We ran WC on Hf<sub>2</sub>Mo in Cmcm, orthorhombic and found that its density of states N(E) averaged over approximately E<sub>F</sub> ± 0.2 eV is 1.119 states/eV per atom.

We ran WC on AgCd2BO4 in I-42m (remark: without LO-TO splitting) and found that its highest phonon wavenumber at q = 0 (without LO–TO splitting) is 848 cm⁻¹.

When SrSn<sub>2</sub> in P-3m1, trigonal is calculated with PBEsol (remark: without LO-TO splitting), the highest phonon wavenumber at q = 0 (without LO–TO splitting) is 158 cm⁻¹.

We ran WC on TiRhAs in F-43m, cubic and found that its computed minimum direct band gap is 1.629 eV.

We ran r2SCAN+D3(BJ)-ATM on Y2AlGaW2O12 in P-3 and found that its mean high-frequency relative permittivity is 4.424, its zero-frequency electronic refractive index (directional average) is 2.103 and its birefringence (n<sub>e</sub> − n<sub>o</sub>) is -0.062.

When CuAl<sub>7</sub> in Cmmm, orthorhombic is calculated with PBEsol, the total EPC strength λ is 0.449 and the electron mean free path at 300 K is 13.41 nm.

We ran PBEsol on LiLuNiSn in F-43m (-2% biaxial strain in the (001) plane) (remark: without LO-TO splitting) and found that its highest phonon wavenumber at q = 0 (without LO–TO splitting) is 402 cm⁻¹.

When Sc<sub>9</sub>Hf<sub>2</sub>Zr in Immm, orthorhombic is calculated with HSE06, the E<sub>form</sub> is 0.10 eV/atom.

We ran HSE06+BSE on MgHfSiO5 in Cc (at 12 GPa) and found that its electron–hole binding energy of the lowest direct excitonic state is 0.811 eV and its n(589 nm) with excitonic effects is 1.906.

We ran r2SCAN on NiCu<sub>3</sub>Mg<sub>2</sub> in P-3m1, trigonal (lattice fixed to that of NiCu<sub>3</sub>Al<sub>2</sub>) and found that its density of states N(E) averaged over approximately E<sub>F</sub> ± 0.2 eV is 0.465 states/eV per atom.

When RbVOBrCl3 in P1 is calculated with HSE06, the bulk elastic modulus is 4 GPa.

We ran PBEsol on Hf<sub>2</sub>ZrNb<sub>6</sub>Mo<sub>3</sub> in Cmmm, orthorhombic and found that its bulk elastic modulus is 166 GPa.

We ran MACE-MPA-0+D3(BJ) (machine-learned potential) on NaFeO6Br in P312 (on the lattice of NaFeO6I) and found that its lowest optical phonon frequency at Γ (imaginary shown as negative) is 89.52 cm⁻¹.

When zinc-blende copper(II) oxide (ε_[110] = -2.4%, uniaxial) is calculated with PBEsol+DMFT, the long-time d-shell moment in the paramagnet (maximum over sites) is 0.934 μ_B and the max. instantaneous d moment is 0.972 μ_B.

When B<sub>4</sub>PAs<sub>2</sub>Sb in R3m, rhombohedral (-0.5% (11-20) biaxial strain) is calculated with HSE06, the ε<sub>⊥</sub> (normal to the (11-20) plane) is 0.150 %.

When RhCuAl<sub>4</sub> in P4/mcc, tetragonal is calculated with PBEsol, the lowest optical phonon frequency at Γ (imaginary shown as negative) is 101.5 cm⁻¹.

When zinc telluride (ε_[111] = +1.6%, uniaxial) is calculated with r2SCAN, the atomic volume is 28.8 A^3/atom. Measurements on unstrained ZnTe (F-43m) find a volume of 28.22 Å³/atom (diffraction).

When α-magnesium metal (ε_[11-20] = -3.6%, uniaxial) is calculated with r2SCAN, the bulk resistivity at room temperature is 4.0 uOhm cm. In experiments on unstrained Mg (P63/mmc), the resistivity is 4.35 μΩ cm (293 K, electrical conductivity).

We ran r2SCAN on NbPt3 in Fmmm and found that its lattice constant a is 5.568 Å, its lattice parameter b is 5.572 Å, its cell parameter along the c axis is 8.064 Å, its volumetric mass density is 18.00 g/cm³, its avg. NN distance r<sub>NN</sub> is 2.784 Å and its mean Pt–neighbor distance (12 nearest neighbors) is 2.807 Å.

When C2MgN2S2 in P21/c is calculated with rVV10, the E<sub>form</sub> is -0.30 eV/atom.

When YTiS in P4/nmm, tetragonal is calculated with r2SCAN, the volumetric mass density is 4.494 g/cm³, the avg. NN distance r<sub>NN</sub> is 2.617 Å, the lattice constant a is 3.800 Å, the cell parameter along the c axis is 8.639 Å and the avg. NN distance at the S site (6 neighbors) is 2.719 Å.

We ran HSE06 on Li<sub>2</sub>SiS<sub>3</sub> in Cmc2<sub>1</sub>, orthorhombic (at a pressure of 2 GPa) and found that its computed minimum direct band gap is 4.380 eV.

We ran PBEsol on Fe7Al2 in P-3m1 (+3.6% biaxial strain in the (0001) plane) and found that its lowest optical phonon frequency at Γ (imaginary shown as negative) is 109.2 cm⁻¹.

When rutile-type iridium dioxide (ε_[001] = +3%, uniaxial) is calculated with r2SCAN, the phonon-limited in-plane resistivity ρ<sub>ab</sub> at 300 K is 7.659 uOhm cm, the ρ<sub>c</sub> (phonon-limited, 300 K) is 12.11 uOhm cm, the total EPC strength λ is 0.163 and the electron mean free path at 300 K is 15.32 nm. As measured, unstrained IrO2 (rutile, P42/mnm) has a resistivity of 28 μΩ cm (single crystal, in the basal plane, 300 K, resistivity) and a resistivity of 49 μΩ cm (single crystal, along c, 300 K, resistivity).

We ran PET-OMat-S (machine-learned potential) on MgCd<sub>3</sub>S<sub>4</sub> in P-43m, cubic (-2.4% (001) biaxial strain) and found that its atomic volume is 24.9 A^3/atom.

We ran LDA on K<sub>2</sub>TlAsI<sub>6</sub> in R3, rhombohedral and found that its electron effective mass m* is 0.33 m_0.

When Cd3Zn2Se3STe in Cm (+1% uniaxial strain along [010]) is calculated with HSE06, the computed minimum direct band gap is 1.370 eV, the energy difference ΔE with respect to the unstrained lattice is 0.461 meV atom⁻¹ and the uniaxial stress σ (positive in tension) is 0.549 GPa.

When gallium tantalate in Pnc2, orthorhombic is calculated with rev-vdW-DF2, the computed minimum direct band gap is 3.650 eV.

We ran HSE06 on Ag<sub>2</sub>ZnBr<sub>4</sub> in I-4, tetragonal and found that its bulk elastic modulus is 12 GPa.

We ran mBEEF on Zr<sub>5</sub>In in P-62m, hexagonal and found that its computed band gap is 0.00 eV.

When Cs2NaRhCl6 in Fm-3m is calculated with PBEsol+DMFT, the long-time d-shell moment in the paramagnet (maximum over sites) is 0.000 μ_B and the max. instantaneous d moment is 1.078 μ_B.

We ran MACE-MPA-0 (machine-learned potential) on Pt<sub>4</sub>GeSi in P4/mmm, tetragonal (remark: without LO-TO splitting) and found that its highest phonon wavenumber at q = 0 (without LO–TO splitting) is 340 cm⁻¹.